When hexagonal Tb3CuSnSe7 (terbium copper tin selenide) in P6_3 is calculated with r2SCAN (remark: 4f levels left out), the bandgap pressure coefficient α_P is 28.8 meV/GPa, the calculated bandgap volume deformation potential α_V is -1.54 eV, the calculated logarithmic volume derivative of the minimum direct bandgap is -1.56 eV and the bulk modulus is 53.6 GPa.

We ran r2SCAN on tetragonal Hf3Ni4Bi2Sb2 (hafnium nickel bismuth antimonide) in I-42m and found that its bandgap pressure coefficient α_P is 11.5 meV/GPa, its calculated bandgap volume deformation potential α_V is -1.31 eV, its calculated logarithmic volume derivative of the minimum direct bandgap is -1.18 eV and its bulk modulus is 114 GPa.

We ran r²SCAN+rVV10 on monoclinic Cl6OSZr in P2_1/c and found that its bandgap pressure coefficient α_P is -112 meV/GPa, its calculated bandgap volume deformation potential α_V is 0.92 eV, its calculated logarithmic volume derivative of the minimum direct bandgap is 0.80 eV and its bulk modulus is 8.2 GPa.

When FeGa2S4 in P-3m1 is calculated with r²SCAN+rVV10, the bandgap pressure coefficient α_P is -9.0 meV/GPa, the calculated bandgap volume deformation potential α_V is 0.36 eV, the calculated logarithmic volume derivative of the minimum direct bandgap is 0.11 eV, the d ln μ/d ln V of the magnetic moment μ is 0.05 and the bulk modulus is 39.5 GPa.

When rhombohedral MgRuF6 (magnesium ruthenium fluoride) in R-3 is calculated with r2SCAN, the bandgap pressure coefficient α_P is 8.9 meV/GPa, the calculated bandgap volume deformation potential α_V is -0.22 eV, the calculated logarithmic volume derivative of the minimum direct bandgap is 0.16 eV, the d ln μ/d ln V of the magnetic moment μ is 0.01 and the bulk modulus is 24.4 GPa.

We ran r²SCAN+U on Li2MnF5 in C2/c and found that its bandgap pressure coefficient α_P is -26.8 meV/GPa, its calculated bandgap volume deformation potential α_V is 1.48 eV, its calculated logarithmic volume derivative of the minimum direct bandgap is 1.32 eV, its d ln μ/d ln V of the magnetic moment μ is 0.06 and its bulk modulus is 55.3 GPa.

We ran r2SCAN on Ga-1212 (Cu2GaO7Sr2Y) and found that its bandgap pressure coefficient α_P is 0.9 meV/GPa, its calculated bandgap volume deformation potential α_V is -0.11 eV, its calculated logarithmic volume derivative of the minimum direct bandgap is -0.40 eV, its d ln μ/d ln V of the magnetic moment μ is 0.22 and its bulk modulus is 124 GPa.

We ran r2SCAN on Pr(HF)(BF4)2F in P21/m (remark: 4f levels left out) and found that its bandgap pressure coefficient α_P is 111 meV/GPa, its calculated bandgap volume deformation potential α_V is -4.62 eV, its calculated logarithmic volume derivative of the minimum direct bandgap is -4.62 eV and its bulk modulus is 41.6 GPa.

We ran r²SCAN+rVV10 on Cs4Ti3S14 in C2/c and found that its bandgap pressure coefficient α_P is -44.0 meV/GPa, its calculated bandgap volume deformation potential α_V is 0.92 eV, its calculated logarithmic volume derivative of the minimum direct bandgap is 0.92 eV and its bulk modulus is 20.9 GPa.

When monoclinic Cu3O16P4Ti in Pm is calculated with r2SCAN, the bandgap pressure coefficient α_P is 37.8 meV/GPa, the calculated bandgap volume deformation potential α_V is -1.41 eV, the calculated logarithmic volume derivative of the minimum direct bandgap is 0.89 eV and the bulk modulus is 37.2 GPa.

We ran r²SCAN+U on monoclinic Ag3MnO4 (silver manganese oxide) in C2/c and found that its bandgap pressure coefficient α_P is -24.2 meV/GPa, its calculated bandgap volume deformation potential α_V is 1.66 eV, its calculated logarithmic volume derivative of the minimum direct bandgap is 1.90 eV, its d ln μ/d ln V of the magnetic moment μ is 0.11 and its bulk modulus is 68.7 GPa.

When Pd2As2O7 in C2/c is calculated with r2SCAN, the bandgap pressure coefficient α_P is 39.8 meV/GPa, the calculated bandgap volume deformation potential α_V is -1.94 eV, the calculated logarithmic volume derivative of the minimum direct bandgap is -1.85 eV and the bulk modulus is 48.7 GPa.

When rhombohedral InAlCr2O6 (indium aluminum chromium oxide) in R3 is calculated with r²SCAN+U, the bandgap pressure coefficient α_P is 11.7 meV/GPa, the calculated bandgap volume deformation potential α_V is -2.61 eV, the calculated logarithmic volume derivative of the minimum direct bandgap is -2.64 eV, the d ln μ/d ln V of the magnetic moment μ is 0.18 and the bulk modulus is 222 GPa.

We ran r2SCAN on 6H-perovskite Ba3LuO9Ru2 and found that its bandgap pressure coefficient α_P is 15.3 meV/GPa, its calculated bandgap volume deformation potential α_V is -2.06 eV, its d ln μ/d ln V of the magnetic moment μ is 0.16 and its bulk modulus is 134 GPa.

We ran r²SCAN+U on monoclinic Mg2MnO8P2 in P2_1/c and found that its bandgap pressure coefficient α_P is 12.8 meV/GPa, its calculated bandgap volume deformation potential α_V is -0.92 eV, its calculated logarithmic volume derivative of the minimum direct bandgap is -0.98 eV, its d ln μ/d ln V of the magnetic moment μ is 0.01 and its bulk modulus is 71.7 GPa.

When triclinic K2Mo2O7 (potassium molybdenum oxide) in P-1 is calculated with r2SCAN, the bandgap pressure coefficient α_P is -40.8 meV/GPa, the calculated bandgap volume deformation potential α_V is 1.25 eV, the calculated logarithmic volume derivative of the minimum direct bandgap is 1.27 eV and the bulk modulus is 30.7 GPa.

We ran r²SCAN+U on cubic KTl2MoF6 (potassium thallium molybdenum fluoride) in Fm-3m and found that its bandgap pressure coefficient α_P is 9.3 meV/GPa, its calculated bandgap volume deformation potential α_V is -0.40 eV, its calculated logarithmic volume derivative of the minimum direct bandgap is -0.40 eV, its d ln μ/d ln V of the magnetic moment μ is 0.01 and its bulk modulus is 43.1 GPa.

We ran r2SCAN on monoclinic O3PRb in P2_1/c and found that its bandgap pressure coefficient α_P is 118 meV/GPa, its calculated bandgap volume deformation potential α_V is -3.10 eV, its calculated logarithmic volume derivative of the minimum direct bandgap is -3.24 eV and its bulk modulus is 26.2 GPa.

When monoclinic C2H2BrN3Zn in P2_1/c is calculated with r²SCAN+rVV10, the bandgap pressure coefficient α_P is 30.5 meV/GPa, the calculated bandgap volume deformation potential α_V is -0.44 eV, the calculated logarithmic volume derivative of the minimum direct bandgap is -0.76 eV and the bulk modulus is 14.6 GPa.

We ran r²SCAN+U on MgMn5O7F in R3m and found that its bandgap pressure coefficient α_P is -9.3 meV/GPa, its calculated bandgap volume deformation potential α_V is 1.34 eV, its calculated logarithmic volume derivative of the minimum direct bandgap is 1.33 eV, its d ln μ/d ln V of the magnetic moment μ is 0.17 and its bulk modulus is 145 GPa.

When trigonal Cu2FeAlO4 (copper iron aluminum oxide) in P-3m1 is calculated with r²SCAN+U, the bandgap pressure coefficient α_P is -9.7 meV/GPa, the calculated bandgap volume deformation potential α_V is 1.58 eV, the calculated logarithmic volume derivative of the minimum direct bandgap is 1.21 eV, the d ln μ/d ln V of the magnetic moment μ is 0.07 and the bulk modulus is 162 GPa.

When rhombohedral N2O2Pt in R-3m is calculated with r²SCAN+rVV10, the bandgap pressure coefficient α_P is 17.4 meV/GPa, the calculated bandgap volume deformation potential α_V is -0.43 eV, the calculated logarithmic volume derivative of the minimum direct bandgap is -0.70 eV and the bulk modulus is 24.4 GPa.

We ran r2SCAN on tetragonal Ag2HgO2 (silver mercury oxide) in P4_32_12 and found that its bandgap pressure coefficient α_P is 8.9 meV/GPa, its calculated bandgap volume deformation potential α_V is -0.44 eV, its calculated logarithmic volume derivative of the minimum direct bandgap is -0.44 eV and its bulk modulus is 49.3 GPa.

When monoclinic LaNaNiO6W in P2_1/m is calculated with r²SCAN+U, the bandgap pressure coefficient α_P is -10.1 meV/GPa, the calculated bandgap volume deformation potential α_V is 1.49 eV, the d ln μ/d ln V of the magnetic moment μ is 0.00 and the bulk modulus is 147 GPa.

When trigonal Ga2Mg2S4Se in P-3m1 is calculated with r²SCAN+rVV10, the bandgap pressure coefficient α_P is 66.3 meV/GPa, the calculated bandgap volume deformation potential α_V is -2.82 eV, the calculated logarithmic volume derivative of the minimum direct bandgap is -2.82 eV and the bulk modulus is 42.6 GPa.

We ran r2SCAN on hexagonal La3CoAlS7 (lanthanum cobalt aluminum sulfide) in P6_3 and found that its bandgap pressure coefficient α_P is -44.8 meV/GPa, its calculated bandgap volume deformation potential α_V is 2.59 eV, its calculated logarithmic volume derivative of the minimum direct bandgap is 2.43 eV, its d ln μ/d ln V of the magnetic moment μ is 0.10 and its bulk modulus is 57.7 GPa.

We ran r²SCAN+rVV10 on lithium formate monohydrate (CH3LiO3) and found that its bandgap pressure coefficient α_P is -45.5 meV/GPa, its calculated bandgap volume deformation potential α_V is 0.98 eV, its calculated logarithmic volume derivative of the minimum direct bandgap is 0.74 eV and its bulk modulus is 21.6 GPa.

When monoclinic C22H18O8Zn in C2 is calculated with r²SCAN+rVV10, the bandgap pressure coefficient α_P is -136 meV/GPa, the calculated bandgap volume deformation potential α_V is 1.63 eV, the calculated logarithmic volume derivative of the minimum direct bandgap is 1.61 eV and the bulk modulus is 12.0 GPa.

We ran r2SCAN on LaYO2Se in P21/m and found that its bandgap pressure coefficient α_P is 4.0 meV/GPa, its calculated bandgap volume deformation potential α_V is -0.33 eV, its calculated logarithmic volume derivative of the minimum direct bandgap is -0.39 eV and its bulk modulus is 81.4 GPa.

We ran r²SCAN+rVV10 on hexagonal CrSe2 (chromium selenide) in P6_3/mmc and found that its bandgap pressure coefficient α_P is -93.6 meV/GPa, its calculated bandgap volume deformation potential α_V is 2.93 eV, its calculated logarithmic volume derivative of the minimum direct bandgap is -0.28 eV, its d ln μ/d ln V of the magnetic moment μ is 0.55 and its bulk modulus is 31.3 GPa.

We ran r²SCAN+rVV10 on triclinic C17H23NO4 in P1 and found that its bandgap pressure coefficient α_P is -72.4 meV/GPa, its calculated bandgap volume deformation potential α_V is 1.05 eV, its calculated logarithmic volume derivative of the minimum direct bandgap is 1.08 eV and its bulk modulus is 14.5 GPa.

We ran r2SCAN on trigonal Al2O8Si2Sr in P-3c1 and found that its bandgap pressure coefficient α_P is 41.8 meV/GPa, its calculated bandgap volume deformation potential α_V is -3.98 eV, its calculated logarithmic volume derivative of the minimum direct bandgap is -3.98 eV and its bulk modulus is 95.2 GPa. In the lab, Al2O8Si2Sr (monoclinic feldspar, C2/c) shows a bulk modulus of 84 GPa (single crystal, single-crystal XRD in diamond-anvil cell).